First-principles data

Calculations on a Mo-on-Cd substitution in cinnabar-phase cadmium telluride (site fraction 1/12) with r²SCANh (remark: doubtful) yield a theoretical max. energy gap near EF of 0.455 eV. In experiments on undoped CdTe (F-43m), the band gap is 1.44 eV (298 K). Calculations on W substituting for Pb in rock-salt PbTe (Fm-3m) (1 in 16) with r²SCAN yield a theoretical max. energy gap near EF of 0.369 eV and a theoretical energy gap between occupied and unoccupied states of 0.000 eV. Experimentally, undoped PbTe (rock-salt, Fm-3m) has a band gap of 0.3 eV. With r²SCAN, we obtain for SnMgP2O8 (C2/m, no. 12) a theoretical max. energy gap near EF of 3.782 eV and a theoretical energy gap between occupied and unoccupied states of 3.782 eV. With OFR2, we obtain for a neutral As-on-Al antisite (site 3 of 6) in GaAl6PAs6 (R3m) (42-atom cell) (remark: doubtful) a theoretical max. energy gap near EF of 0.454 eV. Calculations on TaAgCl6 (R-3, no. 148) with HSE06 yield a theoretical max. energy gap near EF of 3.128 eV and a theoretical energy gap between occupied and unoccupied states of 3.128 eV. With N12, we obtain for S substituting for O (6-fold site) in Fr3MnO4 (Imm2) (1 in 16) a theoretical max. energy gap near EF of 0.978 eV and a theoretical energy gap between occupied and unoccupied states of 0.978 eV. With PBEsol0, we obtain for ordered Cd0.125Zn0.875Se0.25Te0.75 (Pmm2, no. 25) a theoretical max. energy gap near EF of 2.410 eV and a theoretical energy gap between occupied and unoccupied states of 2.410 eV. Calculations on neutral In on the P site (site 1 of 3) in GaIn5P6 (C2, no. 5) (supercell of 36 atoms) with HSE06 yield a theoretical max. energy gap near EF of 0.488 eV and a theoretical energy gap between occupied and unoccupied states of 0.274 eV. Calculations on Ga6P5As (P-4m2, no. 115) with HSE06 yield a theoretical max. energy gap near EF of 2.151 eV and a theoretical energy gap between occupied and unoccupied states of 2.151 eV. Calculations on an As-on-O substitution (2-fold site) in palmierite-type strontium orthovanadate (site fraction 1/16) with HSE06 (remark: doubtful: the cell's symmetry or starting geometry may have kept it from a lower structure) yield a theoretical max. energy gap near EF of 1.843 eV. Measurements on undoped Sr3V2O8 (R-3m) find an optical gap of 3.75 eV (powder, diffuse reflectance edge). With HSE06, we obtain for an Ag-on-Pt substitution in PtCs2H4 (P4_2/mnm, no. 136) (site fraction 1/4) a theoretical max. energy gap near EF of 2.337 eV, a theoretical energy gap between occupied and unoccupied states of 1.175 eV, a M_tot per cell of 1 μ_B and a highest spin moment of any atom of 0.195 μ_B. With r²SCAN+D3(BJ)-ATM, we obtain for neutral Sc on the Y site (site 2 of 2) in Sc4Y2O9 (Cm, no. 8) (supercell of 30 atoms) a theoretical max. energy gap near EF of 4.131 eV and a theoretical energy gap between occupied and unoccupied states of 4.131 eV. Calculations on neutral interstitial Ga in Al3Ga3As4Sb2 (Pmm2, no. 25) (supercell of 24 atoms) with r²SCAN yield a theoretical max. energy gap near EF of 0.544 eV and a theoretical energy gap between occupied and unoccupied states of 0.000 eV. With DD-RSH-CAM, we obtain for neutral F at an interstitial site in RhSrO6I (P312, no. 149) (supercell of 27 atoms) (remark: doubtful) a theoretical max. energy gap near EF of 2.273 eV. Calculations on a neutral vacancy on the Ca sublattice in calcium indate (CaIn2O4) (Cmcm, no. 63) (supercell of 28 atoms) with optB88-vdW yield a theoretical max. energy gap near EF of 1.155 eV and a theoretical energy gap between occupied and unoccupied states of 0.046 eV. Measurements on undoped CaIn2O4 (Pnma) find a band gap of 3.2 eV (powder, approximate, RuO2-loaded photocatalyst). Calculations on a Cd-on-In substitution in ordered In0.125Ga0.875Se0.75S0.25 (P3m1, no. 156) (site fraction 1/4) with HSE06+D3(BJ) yield a theoretical max. energy gap near EF of 1.272 eV and a theoretical energy gap between occupied and unoccupied states of 0.000 eV. Calculations on AgLiCl2 (P-4m2, no. 115) with r²SCAN0 yield a theoretical max. energy gap near EF of 5.066 eV and a theoretical energy gap between occupied and unoccupied states of 5.066 eV. With DD-r²SCANH, we obtain for a Gd-on-La substitution (site 3 of 3) in Cu4La4O4SSe3 (P4mm, no. 99) (site fraction 1/8) a theoretical max. energy gap near EF of 2.933 eV, a theoretical energy gap between occupied and unoccupied states of 2.933 eV, a M_tot per cell of 7 μ_B and a highest spin moment of any atom of 6.937 μ_B. Calculations on neutral interstitial Te in Na6OTe2 (P-3m1, no. 164) (supercell of 27 atoms) with AM05 yield a theoretical max. energy gap near EF of 1.348 eV and a theoretical energy gap between occupied and unoccupied states of 1.348 eV. Calculations on a neutral vacancy on the S sublattice (next to 1 Cd and 5 Pb) in SnCdPb6S8 (P2/m, no. 10) (supercell of 32 atoms) with HISS yield a theoretical max. energy gap near EF of 0.476 eV and a theoretical energy gap between occupied and unoccupied states of 0.476 eV. Calculations on a neutral Sb-on-As antisite (site 2 of 2) in InAl4As2Sb3 (Cm) (30-atom cell) with r²SCAN yield a theoretical max. energy gap near EF of 1.278 eV and a theoretical energy gap between occupied and unoccupied states of 1.278 eV. With r²SCAN, we obtain for a neutral Cu interstitial in ZnSnO3 (R32) (40-atom cell) a theoretical max. energy gap near EF of 0.735 eV and a theoretical energy gap between occupied and unoccupied states of 0.000 eV. When undoped ZnSnO3 (R-3) is measured, the optical gap is 3.7 eV (at an unstated temperature, by optical absorption). Calculations on SiC2N4 (Pn-3m, no. 224) with LDA yield a theoretical max. energy gap near EF of 4.162 eV and a theoretical energy gap between occupied and unoccupied states of 4.162 eV. Calculations on Zn3Mg4O7 (Imm2, no. 44) with HSE06 yield a theoretical max. energy gap near EF of 4.137 eV and a theoretical energy gap between occupied and unoccupied states of 4.137 eV.